We ran PET-OMat-S (machine-learned potential) on CsPdO6Br [No. 149] (biaxial ε∥ = +1.5%, (11-20) plane) and found that its volume is 17.4 Å³ per atom.
When ordered CsSrP0.5As0.5 [No. 99] is calculated with HSE06, the volume is 40.4 Å³ per atom.
We ran LDA on Mn5Co intermetallic [No. 38] and found that its volume is 9.9 Å³ per atom.
Experimentally, YNi2 (Fd-3m) has a volume of 15.36 Å³/atom (diffraction). We ran PBEsol on MgCu2-type YNi2 and found that its volume is 14.7 Å³ per atom.
We ran PBEsol on Ta2NiAs [P21/m] and found that its volume is 15.0 Å³ per atom.
When the manganese zinc fluoride MnZnF4 [No. 18] is calculated with PET-OMat-S (machine-learned potential), the volume is 12.8 Å³ per atom.
When the scandium cobalt gallium germanide Sc3CoGa3Ge2 [No. 189] (under uniaxial strain of +0.75% in the [1-100] direction) is calculated with r2SCAN+rVV10, the volume is 16.6 Å³ per atom.
We ran r2SCAN on Al3B4P5As2 [No. 44] and found that its volume is 15.7 Å³ per atom.
When Y2CrPt3Si4 [P-4m2] is calculated with SevenNet-l3i5 (machine-learned potential), the volume is 17.2 Å³ per atom.
When CoPdNi intermetallic [No. 44] is calculated with PBEsol, the volume is 11.9 Å³ per atom.
Experiment gives Np3Tl (Pm-3m) a volume of 26.16 Å³/atom (diffraction). We ran HSE06 on Np3Tl [Pm-3m] and found that its volume is 29.9 Å³ per atom.
When C6H12N2PdS4 [P-1] (at 1.5 GPa) is calculated with PET-OMat-S+D3(BJ) (machine-learned potential), the volume is 10.1 Å³ per atom.